Computed values

compound, space group, case, experiment, method, result
α-quartz SiO2, P3221, -, "band gap 9.0 eV (quartz, approximate); SiO2 (P42/mnm): optical gap 8.75 eV (single crystal, 290 K, optical absorption threshold)", QSGW with the vertex, vertex-corrected QSGW band gap 10.65 eV; Eg^dir (QSGW + vertex) 10.94 eV
V6Sr5O18, "Cmmm, no. 65", "double counting: following, bands: pbesol, kelvin: 600", -, "PBEsol+DMFT at 600 K, paramagnetic", gap in the paramagnetic DMFT spectral function 0.0 eV; mass renormalisation factor within DMFT 1.41; coefficient of the T-linear electronic heat capacity per formula unit in DMFT 32.6 mJ/(mol K²); maximum persistent local magnetic moment along one axis in the paramagnetic state (DMFT) 0.26 Bohr magnetons; largest equal-time local moment along one axis in DMFT 1.53 Bohr magnetons